{"compound": "BaCuTeF", "space_group": "P2_1/m, No. 11", "system": "NM calculation", "method": "r2SCAN+rVV10", "density [g cm⁻³]": 6.38, "cohesion energy [eV per atom]": 4.58}
{"compound": "CaTiGeO5", "space_group": "C2/c, No. 15", "system": "bromine incorporated on the oxygen sublattice (Br_O)", "method": "the study of a defect in HSE06 (with r2SCAN's lattice and size correction)", "HSE06 donor charge transition level below the conduction band minimum [eV]": 0.46, "HSE06 defect acceptor level above the VBM [eV]": 4.21, "deepest defect level from the nearest band edge (HSE06) [eV]": 0.46}
{"compound": "O3-NaScO2", "space_group": "R-3m", "method": "DD-r2SCANH", "calculated band-gap energy [eV]": 7.26}
{"compound": "PrZr6Sb7O24", "space_group": "P1, No. 1", "method": "r²SCAN", "mean atomic volume [Å³/atom]": 15.1}
{"compound": "AcMg6Au4", "space_group": "P-6m2", "method": "r²SCAN", "shear modulus μ [GPa]": 24, "elastic modulus (E) [GPa]": 65}
{"compound": "AuSi31 (gold silicide)", "space_group": "Cm, No. 8", "method": "r²SCAN", "density [g cm⁻³]": 2.75, "energy above the convex hull of competing phases [meV/atom]": 61, "cohesion energy [eV per atom]": 4.57, "DOS(E_F) [per eV per atom]": 0.13}
{"compound": "PdSiS3", "space_group": "C2/m, No. 12", "method": "r2SCAN+rVV10", "total magnetic moment per atom [μ_B/atom]": 0.00}
{"compound": "Sr2RhO4", "space_group": "I41/acd", "method": "r²SCAN", "density [g cm⁻³]": 5.93, "energy above the convex hull of competing phases [meV/atom]": -17, "cohesion energy [eV per atom]": 5.13, "DOS(E_F) [per eV per atom]": 0.37}
{"compound": "Sc4GaTe", "space_group": "Pnma", "method": "r2SCAN+rVV10", "heat of formation [eV per atom]": -0.75}
{"compound": "Er2PCl2", "space_group": "P-3m1, No. 164", "method": "r2SCAN+D4", "heat of formation [eV per atom]": -2.28}
{"compound": "half-Heusler MgPtSb", "space_group": "F-43m, No. 216", "system": "neutral antimony vacancy (V_Sb)", "method": "r²SCAN", "net magnetic moment of the vacancy supercell relative to the pristine supercell [μ_B]": 0.00}
{"compound": "BaNpO4 (barium neptunium oxide)", "space_group": "Pbcm, No. 57", "method": "r²SCAN", "bulk modulus B_0 [GPa]": 101}
{"compound": "ZnGeF6", "space_group": "Fm-3m", "method": "r²SCAN", "heat of formation [eV per atom]": -2.62}
{"compound": "B16TeSe15", "space_group": "Cm", "method": "a fit to the RPA's screening (on r2SCAN's bands)", "screening wavenumber [Å⁻¹]": 1.29}
{"compound": "gallium(III) selenide", "space_group": "P2_1/m, No. 11", "method": "r2SCAN+D4", "mean atomic volume [Å³/atom]": 26.9, "experiment": "Ga2Se3 (Cc): volume 24.56 Å³/atom (diffraction)"}
{"compound": "double perovskite Sr2ZnMoO6", "space_group": "I4/m, No. 87", "method": "r2SCAN+rVV10", "crystal elongation from the Wulff construction": 1.02, "Wulff shape flatness": 1, "Wulff area fraction of the main facet family [%]": 26, "weighted surface energy of the Wulff shape [J/m²]": 1.23, "nanoparticle formation energy (size 5 nm) [eV per atom]": -2.538, "sphericity of the equilibrium crystal shape": 0.96}
{"compound": "TaNb2AlB8 (tantalum niobium aluminum boride)", "space_group": "P6/mmm, No. 191", "method": "r²SCAN", "density [g cm⁻³]": 7.34, "energy above the convex hull of competing phases [meV/atom]": 54, "cohesion energy [eV per atom]": 6.70, "DOS(E_F) [per eV per atom]": 0.26}
{"compound": "TiMoC2 (titanium molybdenum carbide)", "space_group": "R-3m, No. 166", "system": "isolated O impurity", "method": "r²SCAN", "heat of solution of oxygen on the carbon sublattice [eV]": -4.07, "enthalpy of solution of O substituting for C at the solubility limit [eV]": 0.15, "ΔV per O-for-C substitution [Å^3]": 2.8}
{"compound": "(105)-oriented Nd2SiS surface", "space_group": "I4_1/amd, No. 141", "method": "r2SCAN+rVV10", "E_vac − E_F [eV]": 3.38}
{"compound": "(10-12)-oriented GeSiTe3 surface", "space_group": "P-31m, No. 162", "method": "r2SCAN+rVV10", "E_vac − E_F [eV]": 4.84}
{"compound": "gadolinium chloride", "space_group": "Cmcm, No. 63", "method": "r2SCAN+U ΔSCF, scaled to measurement", "estimated lowest 4f→5d absorption energy of Ce³⁺ [eV]": 3.50}
{"compound": "InNbO3 (indium niobium oxide)", "space_group": "C2/m, No. 12", "method": "HSE", "calculated smallest direct gap [eV]": 2.47, "calculated band-gap energy (incl. SOC) [eV]": 2.36}
{"compound": "La3HgBr3 (lanthanum mercury bromide)", "space_group": "Pm-3m, No. 221", "method": "r2SCAN+rVV10", "crystal elongation from the Wulff construction": 1, "Wulff shape flatness": 1, "Wulff area fraction of the main facet family [%]": 81, "weighted surface energy of the Wulff shape [J/m²]": 0.618, "nanoparticle formation energy (size 5 nm) [eV per atom]": -1.349}
{"compound": "Ba2B2O5", "space_group": "P21/c", "method": "r²SCAN", "density [g cm⁻³]": 4.38, "energy above the convex hull of competing phases [meV/atom]": 4, "cohesion energy [eV per atom]": 6.38}